First-principles data

## Bi4 I4 S3 Se1 in No. 6
DFT (PBEsol) results
mean atomic volume: 30.4 Å^3/atom

## wurtzite BP in No. 186, (10-10)-oriented surface, slab thickness = 16.5 Å
PBE+D4 results
computed smallest direct gap: 1.460 eV
observed: BP (F-43m): smallest direct gap = 4.25 eV (film, photo- and electroreflectance)

## LaSO in Cmce, (110) surface, 5.4 Å film
HSE06@PBE results
E_vac − E_CBM: 1.41 eV

## Ge4 Ni1 Pd2 Pt1 in No. 6
DFT (PBEsol) results
density of states within about 0.4 eV of the Fermi energy: 0.294 states/eV per atom

## K4 O6 Si1 Sn1 in No. 11
DFT (PBEsol) results
ρ_calc: 3.505 g/cm3
average nearest-neighbour interatomic distance: 2.087 Å
unit-cell parameter a: 5.427 Å
unit-cell parameter b: 9.984 Å
unit cell dimension c: 6.981 Å
conventional-cell β: 90.25 deg

## Cd4 Se3 Te5 Zn4 in No. 6
r2SCAN meta-GGA results
orientationally averaged effective hole mass (harmonic average): 0.246 m₀

## Nb1 S4 V1 in No. 187, Ti_V defect, substitution level 1/4
PBE+D3(BJ) results
ΔE_sub: -0.81 eV

## zinc-blende ZnS in No. 216, Cu_Zn defect, dopant: Cu, 25%
PBE0 results
remark: doubtful: the cells may be in different spin or electronic states, so their differences needn't come from the stated change
computed widest gap in the density of states around EF: 3.073 eV
observed: undoped ZnS (sphalerite, F-43m): band gap = 3.7 eV (0 K)

## NbSnS2Se2 in Cm
PBE+D3(BJ) results
mean interlayer d-spacing: 5.708 Å

## NiAgCu2 in I-4m2
DFT-LDA results
remark: doubtful: it includes the strain energy of another functional's geometry
E_f: 0.14 eV per atom

## S2 Se1 Zr1 in No. 6
r2SCAN+rVV10 results
remark: doubtful: it includes the strain energy of another functional's geometry
E_f: -1.41 eV per atom

## MgZnSSe in P3m1, (11-20) surface, 8.1 Å film
DFT (PBE) results
E_vac − E_CBM: 3.56 eV

## Ge1 O4 Si1 in No. 18, (010)-oriented surface, slab thickness = 7.0 Å
DFT (PBEsol) results
ionization energy: 7.20 eV

## zinc-blende SiGe in F-43m, (110) surface, 7.8 Å film, hydrogen-capped
GLLB-SC results
computed smallest direct gap: 1.925 eV

## As1 Ta1 in No. 109, (100)-oriented surface, slab thickness = 3.4 Å
DFT (PBE) results
remark: doubtful: the gap is so narrow that the bands may be crossed or inverted
computed bandgap energy: 0.12 eV

## Ba2TiSnO6 in Fm-3m
DFT (PBE) results
average ε∞: 5.333
mean long-wavelength refractive index: 2.309
birefringence (ne − no): 0.000

## Hf1 O4 Zr1 in No. 4, (001)-oriented surface, slab thickness = 10.5 Å
DFT (PBEsol) results
E_vac − E_CBM: 1.47 eV

## Al1 As1 Ga1 Sb1 in No. 160, (11-20)-oriented surface, slab thickness = 8.3 Å
r2SCAN meta-GGA results
E_vac − E_CBM: 4.09 eV

## Ti4InAlC2 in P-6m2, neutral In vacancy, 32-atom cell, from the pure elements
PET-OMat-S (machine-learned potential) results
formation energy: 1.83 eV

## Mg4ZnO5 in C2/m, (100) surface, 8.6 Å film
DFT (PBEsol) results
average nearest-neighbour interatomic distance: 1.963 Å
z_max − z_min of the slab's atomic positions: 7.683 Å
shortest interatomic distance: 1.871 Å

## C1 N1 Nb2 in No. 74
DFT (PBEsol) results
density of states within about 0.4 eV of the Fermi energy: 0.374 states/eV per atom

## Bi2 Se1 Te2 in No. 166, atomically thin sheet, layer count 2
r2SCAN+D3(BJ) results
ionization energy: 5.22 eV

## TaNb in Cmmm, (010) surface, 9.3 Å film
DFT (PBEsol) results
surface energy σ: 2.43 J m⁻²

## Ge1 O8 Sn3 in No. 47, neutral V_Sn defect (site 2 of 3), 24-atom cell, μi = μi(pure element)
DFT (PBEsol) results
formation energy: 12.13 eV

## Co1 Ni2 Si6 in No. 164, (10-10)-oriented surface, slab thickness = 9.8 Å
DFT (PBEsol) results
average nearest-neighbour interatomic distance: 2.275 Å
z_max − z_min of the slab's atomic positions: 8.666 Å
shortest interatomic distance: 2.224 Å

## ZrTiSi4 in F222, neutral Si vacancy (next to 9 Si, 2 Ti and 3 Zr), 36-atom cell, from the pure elements
PET-MAD-S 1.6 (machine-learned potential) results
formation energy: 1.77 eV

## Hf2TiCN2 in I4/mmm, (001) surface, 13.7 Å film
DFT (PBE) results
surface energy σ: 0.96 J m⁻²

## CdZn3S2Se2 in Cmm2, neutral Zn vacancy (site 2 of 2), 32-atom cell
DFT (PBEsol) results
average outward breathing displacement of the defect's nearest neighbours: -0.100 Å
maximum atomic displacement in the host lattice: 0.237 Å

## NbMo2ReS8 in Pm, sheet, 1 layer
PBE+D3(BJ) results
cleavage energy: 0.54 J m⁻²

## C3 Hf1 Nb1 Ta1 in No. 44, (010)-oriented surface, slab thickness = 6.7 Å
DFT (PBE) results
vacuum work function: 3.50 eV

## Ir1 Nb1 Ta2 in No. 225, Ti_Nb defect, substitution level 1/8
PET-MAD-S 1.6 (machine-learned potential) results
ΔE_sub: 0.31 eV

## La2 Lu1 O6 Sc1 in No. 6
MACE-MPA-0 (machine-learned potential) results
mean atomic volume: 16.6 Å^3/atom